Computed values

Within r2SCAN+rVV10, LaAlO₃ (112̄0) [R3̄c] with a MnIr (112) [P4/mmm] overlayer (remark: this method failed a lab check: work of separation) is found to have a work of separation of 2.01 J/m^2.
Within HSE, SrCuSF (P4/nmm) is found to have a theoretical E_g (direct) of 2.88 eV and a theoretical band gap including spin-orbit coupling of 2.87 eV. When it is measured, the band gap is 3.1 eV.
CaBr₂ (100) [Pnnm] with a ZrO₂ (111̄) [P2₁/c] overlayer was studied in r2SCAN+rVV10, where its work of separation equals 0.595 J/m^2, its shortest interatomic distance across the interface equals 2.25 Å and its interface dipole (ID) equals -1.75 eV.
AgNbO₃/NaSbO₃, coherently strained to (001)-oriented NaTa₀.₅Sb₀.₅O₃ was studied in a dielectric-dependent hybrid + spin-orbit coupling (remark: this method failed a lab check: barrier for electrons), where its band offset CBM(NaSbO₃) − CBM(AgNbO₃) equals -0.248 eV.